Calculations on MgGa2SnN4 (magnesium gallium tin nitride) (I-42m, #121) with DFT-HSE06 yield a calculated largest Eg near the Fermi energy of 2.432 eV and a calculated energy separation between the highest filled and lowest empty states of 2.432 eV.
Calculations on a sulfur atom occupying a bromine lattice site (SBr) (site 2 of 3) in CsRbLi2Br4 (cesium rubidium lithium bromide) (Amm2, #38) (1 of 16 replaced) with DFT-HSE06 yield a calculated largest Eg near the Fermi energy of 2.907 eV, a calculated energy separation between the highest filled and lowest empty states of 2.098 eV, a net spin magnetization integrated over the cell of 1 Bohr magnetons and a highest spin magnetic moment among all atomic sites of 0.677 Bohr magnetons.
Calculations on Tl2MnSnTe4 (thallium manganese tin telluride) (I-42m, #121) with DFT-HSE06 (remark: not the ground state) yield a calculated largest Eg near the Fermi energy of 0.951 eV, a calculated energy separation between the highest filled and lowest empty states of 0.951 eV and a highest spin magnetic moment among all atomic sites of 4.641 Bohr magnetons.
Calculations on a vanadium atom occupying a chromium lattice site (site 2 of 2) in CaCr2Se4 (calcium chromium selenide) (P2/m, #10) (1 of 8 replaced) with DFT-HSE06 yield a calculated largest Eg near the Fermi energy of 1.023 eV, a calculated energy separation between the highest filled and lowest empty states of 1.023 eV, a net spin magnetization integrated over the cell of 23 Bohr magnetons and a highest spin magnetic moment among all atomic sites of 3.176 Bohr magnetons.
With DFT-HSE06, we obtain for the neutral phosphorus vacancy (VP) in ordered GaP0.5As0.5 (P21/m, #11) (calculated in a cell of 32 atoms) a calculated largest Eg near the Fermi energy of 0.320 eV and a calculated energy separation between the highest filled and lowest empty states of 0.000 eV. As measured, undoped GaP0.5As0.5 (alloy, F-43m) has a band gap of 2.0 eV (300 K).
Calculations on stannite Ag2CdGeSe4 (I-42m) with DFT-HSE06 yield a calculated largest Eg near the Fermi energy of 0.882 eV and a calculated energy separation between the highest filled and lowest empty states of 0.882 eV.
Calculations on magnesium telluride (R3m, #160) with mBJ yield a calculated largest Eg near the Fermi energy of 3.502 eV and a calculated energy separation between the highest filled and lowest empty states of 3.502 eV. As measured, MgTe (F-43m) has a band gap of 3.6 eV.
With r²SCAN+D3(BJ)-ATM, we obtain for a neutral As vacancy (8-fold site) in RbBe4As3 (P4/mmm) (64-atom cell) a calculated largest Eg near the Fermi energy of 0.698 eV and a calculated energy separation between the highest filled and lowest empty states of 0.000 eV.
Calculations on a neutral Ga-on-B antisite in InGaB2N4 (I-42m) (72-atom cell) with r²SCAN0 yield a calculated largest Eg near the Fermi energy of 4.280 eV and a calculated energy separation between the highest filled and lowest empty states of 4.280 eV.
Calculations on a hydrogen atom occupying an oxygen lattice site (HO) (site 3 of 4) in Zn3Ta2O8 (zinc tantalum oxide) (C2/c, #15) (1 of 16 replaced) with evGW@r²SCAN yield a calculated largest Eg near the Fermi energy of 3.721 eV and a calculated energy separation between the highest filled and lowest empty states of 2.116 eV. In experiments on undoped Zn3Ta2O8 (C2/c), the band gap is 4.5 eV (powder, UV-Vis diffuse reflectance).
With DFT-r2SCAN, we obtain for cadmium cyanamide (R-3m, #166) a calculated largest Eg near the Fermi energy of 2.819 eV and a calculated energy separation between the highest filled and lowest empty states of 2.819 eV.
Calculations on LaYTl2S4 (lanthanum yttrium thallium sulfide) (P2/m, #10) with DFT-HSE06 yield a calculated largest Eg near the Fermi energy of 2.271 eV and a calculated energy separation between the highest filled and lowest empty states of 2.271 eV.
With BLYP, we obtain for a neutral interstitial hydrogen atom (H_i) in Ba3Hf2MnO9 (barium hafnium manganese oxide) (P-3m1, #164) (calculated in a cell of 30 atoms) (remark: doubtful) a calculated largest Eg near the Fermi energy of 1.236 eV.
Calculations on an iron atom occupying a copper lattice site (FeCu) in stannite Cu2CdSiTe4 (1 of 8 replaced) with N12-SX yield a calculated largest Eg near the Fermi energy of 1.165 eV, a calculated energy separation between the highest filled and lowest empty states of 1.165 eV, a net spin magnetization integrated over the cell of 3 Bohr magnetons and a highest spin magnetic moment among all atomic sites of 2.612 Bohr magnetons.
With DFT-HSE06, we obtain for a gold atom occupying a cadmium lattice site (AuCd) in KNaCdSnS4 (I-4, #82) (1 of 4 replaced) (remark: doubtful) a calculated largest Eg near the Fermi energy of 1.126 eV.
Calculations on the neutral oxygen vacancy (VO) (site 3 of 4) in KSO4 (P-1, #2) (calculated in a cell of 24 atoms) with DFT-HSE06 (remark: doubtful: it relaxed to a cell whose proportions differ from the given one's by over 8%) yield a calculated largest Eg near the Fermi energy of 5.773 eV and a calculated energy separation between the highest filled and lowest empty states of 5.773 eV.
Calculations on a tantalum atom occupying a zinc lattice site (TaZn) (site 3 of 3) in 6H-zinc sulfide (1 of 18 replaced) with DFT-HSE06 (remark: doubtful: the moment doesn't fit the electron count, so bands are partly filled on this k-mesh) yield a calculated largest Eg near the Fermi energy of 1.711 eV, a calculated energy separation between the highest filled and lowest empty states of 0.000 eV, a net spin magnetization integrated over the cell of 1.5 Bohr magnetons and a highest spin magnetic moment among all atomic sites of 0.932 Bohr magnetons. As measured, undoped ZnS (6H, P63mc) has a band gap of 3.84 eV.
With DFT-HSE06, we obtain for an antimony atom occupying a sulfur lattice site (SbS) in Ag2Al2STe3 (C2, #5) (1 of 6 replaced) a calculated largest Eg near the Fermi energy of 1.032 eV, a calculated energy separation between the highest filled and lowest empty states of 0.714 eV, a net spin magnetization integrated over the cell of 1 Bohr magnetons and a highest spin magnetic moment among all atomic sites of 0.365 Bohr magnetons.
With DD-r²SCANH, we obtain for a tantalum atom occupying a vanadium lattice site (Ta_V) in Ag2VPO6 (C2/m, #12) (1 of 4 replaced) a calculated largest Eg near the Fermi energy of 3.296 eV and a calculated energy separation between the highest filled and lowest empty states of 3.296 eV.
With HISS, we obtain for a germanium atom occupying a silicon lattice site (GeSi) in SiWO5 (C2/c, #15) (1 of 4 replaced) a calculated largest Eg near the Fermi energy of 4.697 eV and a calculated energy separation between the highest filled and lowest empty states of 4.697 eV.
With MS0, we obtain for a germanium atom occupying an aluminum lattice site (GeAl) in Ga3AlNP3 (Pmm2, #25) (1 of 4 replaced) a calculated largest Eg near the Fermi energy of 0.880 eV and a calculated energy separation between the highest filled and lowest empty states of 0.000 eV.
Calculations on a cadmium atom occupying a tantalum lattice site (CdTa) (3-fold site) in hexagonal perovskite Ba5Ta4O15 (1 of 4 replaced) with evGW0@r²SCAN (remark: doubtful) yield a calculated largest Eg near the Fermi energy of 2.002 eV. Experiment gives Ba5Ta4O15 (P-3m1) an optical gap of 4.06 eV (undoped).
With rVV10, we obtain for a tungsten atom occupying a silicon lattice site (WSi) (site 2 of 2) in silicon diselenide (P21/c, #14) (1 of 8 replaced) a calculated largest Eg near the Fermi energy of 0.658 eV and a calculated energy separation between the highest filled and lowest empty states of 0.460 eV. Measurements on undoped SiSe2 (phase not stated) find a band gap of 2.4 eV.
With HSEsol, we obtain for a neutral gallium-on-aluminum antisite defect (GaAl) (next to 1 P and 3 Sb) in GaAl4P2Sb3 (Imm2, #44) (calculated in a cell of 30 atoms) a calculated largest Eg near the Fermi energy of 1.302 eV and a calculated energy separation between the highest filled and lowest empty states of 1.302 eV.
With DFT-HSE06, we obtain for a neutral interstitial oxygen atom (O_i) in Ga3N2P (R3, #146) (calculated in a cell of 24 atoms) a calculated largest Eg near the Fermi energy of 1.458 eV and a calculated energy separation between the highest filled and lowest empty states of 1.458 eV.
With DFT-PBEsol, we obtain for an arsenic atom occupying a sulfur lattice site (AsS) (next to 1 Th) in Cs2BaThS4 (cesium barium thorium sulfide) (P2/m, #10) (dopant: As, 6.25%) a calculated largest Eg near the Fermi energy of 1.016 eV and a calculated energy separation between the highest filled and lowest empty states of 0.177 eV.
Calculations on an aluminum atom occupying an indium lattice site (AlIn) (site 2 of 2) in ordered In0.75Ga0.25As (Pmm2, #25) (1 of 12 replaced) with HSEsol+SOC yield a calculated largest Eg near the Fermi energy of 0.590 eV and a calculated energy separation between the highest filled and lowest empty states of 0.590 eV. When undoped In0.75Ga0.25As (alloy, F-43m) is measured, the band gap is 0.57 eV (13 K, photoluminescence).
Calculations on potassium cadmium trichloride (Imma, #74) with r²SCAN+D3(BJ)-ATM yield a calculated largest Eg near the Fermi energy of 3.026 eV and a calculated energy separation between the highest filled and lowest empty states of 3.026 eV.
With DFT-HSE06, we obtain for the neutral zinc vacancy (VZn) (site 5 of 5) in ordered ZnSe0.6Te0.4 (R3m, #160) (calculated in a cell of 40 atoms) (remark: doubtful: the run may have ended in a false, metastable or unconverged electronic or spin state) a calculated largest Eg near the Fermi energy of 1.721 eV and a calculated energy separation between the highest filled and lowest empty states of 0.000 eV.
With DFT-HSE06, we obtain for α-yttrium disilicate a calculated largest Eg near the Fermi energy of 6.569 eV and a calculated energy separation between the highest filled and lowest empty states of 6.569 eV.
Calculations on a niobium atom occupying a copper lattice site (NbCu) in chalcopyrite copper gallium sulfide (1 of 10 replaced) with DFT-HSE06 yield a calculated largest Eg near the Fermi energy of 1.530 eV and a calculated energy separation between the highest filled and lowest empty states of 0.368 eV. In the lab, undoped CuGaS2 (chalcopyrite, I-42d) shows a band gap of 2.5 eV (298 K).
Calculations on MgZn2SSe2 (Imm2) with DFT-r2SCAN yield a calculated largest Eg near the Fermi energy of 2.356 eV and a calculated energy separation between the highest filled and lowest empty states of 2.356 eV.